Calculated properties

| Formula | Symmetry | Case | Functional | Remark | Result | experimental value |
|---|---|---|---|---|---|---|
| HfPdGe | P4/nmm | - | PBEsol | - | V/N 17.6 A^3/atom | - |
| cubic PbF2 | - | +1.5% shear, axes [110] and [001] | MACE-MPA-0 (machine-learned potential) | - | E(ε) − E(0) 0.278 meV per atom; shear component of the stress tensor 0.330 GPa | - |
| ScAlO3 | P4/mbm | - | MACE-MPA-0 (machine-learned potential) | - | B0 204 GPa | ScAlO3 (orthorhombic perovskite, Pnma): bulk modulus 232 GPa (298 K) |
| ScCu2InO4 | C2/m | (010)-plane biaxial strain: -1.5% | SevenNet-l3i5 (machine-learned potential) | - | V/N 13.4 A^3/atom | - |
| CdZnO2 | P3m1 | (0001)-plane biaxial strain: -1% | PET-OMat-S (machine-learned potential) | - | lowest zone-center optical phonon frequency (negative if imaginary) 69.31 cm^-1 | - |
| MgSn5O6 | Cm | at 3 GPa | PBE+D3(BJ) | without LO-TO splitting | highest-frequency Γ mode without LO–TO splitting 579 cm^-1 | - |
| bcc Ta | - | - | PBEsol | - | density of electronic states g(E) within roughly 0.2 eV on either side of the Fermi level 1.305 states/eV per atom; mean Fermi velocity ⟨vF⟩ 6.126 10⁵ m/s; Voigt–Reuss–Hill shear modulus 72.20 GPa; C11 288.2 GPa; C12 167.8 GPa; C44 81.53 GPa | shear modulus 70.5 GPa (polycrystal, 293 K, technically pure, vacuum-arc melted), C11 267 GPa (single crystal, 300 K), C12 157.4 GPa (single crystal, 300 K, adiabatic), C44 82 GPa (single crystal, 300 K) |
| Ag3Cu3Sn2 | Amm2 | +1% [010] uniaxial strain, lateral dimensions fixed | PBE | - | mean nearest-neighbor separation 2.752 Å; shortest bond length from Sn to its first coordination sphere 2.762 Å; longest Sn bond length in the first coordination shell 3.299 Å | - |
| RbKAs2F12 | P-1 | +0.8% biaxial strain in the (001) plane | MACE-MPA-0 (machine-learned potential) | - | V/N 16.8 A^3/atom | - |
| MnFeNi2 | Imm2 | (001)-plane biaxial strain: +1.5% | LDA | - | density of electronic states g(E) within roughly 0.4 eV on either side of the Fermi level 1.497 states/eV per atom; largest local magnetic moment (spin contribution) 1.784 μB | - |
| CoAu3AgCd3 | P4mm | - | PBE | - | magnetic moment per atom 0.18 μ_B/atom | - |
| cubic CsPbBr3 | Pm-3m | +3% shear, axes [110] and [001] | CHGNet 0.3.0+D3(BJ) (machine-learned potential) | - | lowest zone-center optical phonon frequency (negative if imaginary) -26.56 cm^-1 | - |
| Ga3PAs2 | P3m1 | P3m1 configuration, 33% heteroatomic pairs | GFN1-xTB (tight binding) | - | V/N 23.4 A^3/atom | - |
| MoO3 | - | sheet, biaxial strain ε∥ = +2% | PBEsol | - | E_vac − E_VBM 8.61 eV | - |
| In5GaP6 | P-4m2 | -1% strain applied along the [001] axis | PBEsol | - | mean lateral strain ε_lat 0.366 % | - |
| Li2ScInO4 | I-4m2 | - | GW (G0W0 from PBE) | - | calculated Eg^dir 4.954 eV | - |
| Sc7AlN8 | Fmm2 | - | MACE-MPA-0+D3(BJ) (machine-learned potential) | - | B0 171 GPa | - |
| Cu2MnPtS4 | I-42m | - | PBEsol | - | volumetric mass density 6.083 g cm⁻³; mean nearest-neighbor separation 2.192 Å; unit cell dimension a 5.238 Å; c lattice constant 10.06 Å; mean bond length between the Pt site and its 4 nearest neighbours 2.322 Å | - |
| beta-Si3N4 | - | at 5 GPa | r2SCAN | - | V/N 10.2 A^3/atom | Si3N4 (P63/m) at ambient pressure: volume 10.40 Å³/atom (295 K, diffraction) |
| BaSrCaMgSn2O8 | P3m1 | - | HSE06@PBE | - | calculated E_gap 3.67 eV | - |
| Al4PAs2Sb | R3m | +0.5% strain applied along the [0001] axis | r2SCAN | - | E(ε) − E(0) 0.250 meV per atom; uniaxial stress σ (positive in tension) 0.674 GPa | - |
| NaSbF4 | R-3m | - | LDA | doubtful | CBM effective mass 1.47 m0 | - |
| InGaZnO4 | R3m | (0001)-plane biaxial strain: +1.5% | RPBE | doubtful: it includes the strain energy of another functional's geometry | E(ε) − E(0) -0.479 meV per atom | - |
| SiGe | P63/mmc | - | GFN1-xTB (tight binding) | - | density of electronic states g(E) within roughly 0.2 eV on either side of the Fermi level 0.487 states/eV per atom; mean Fermi velocity ⟨vF⟩ 6.343 10⁵ m/s; relative energy E_rel (reference: Cm structure) 386.4 meV per atom | - |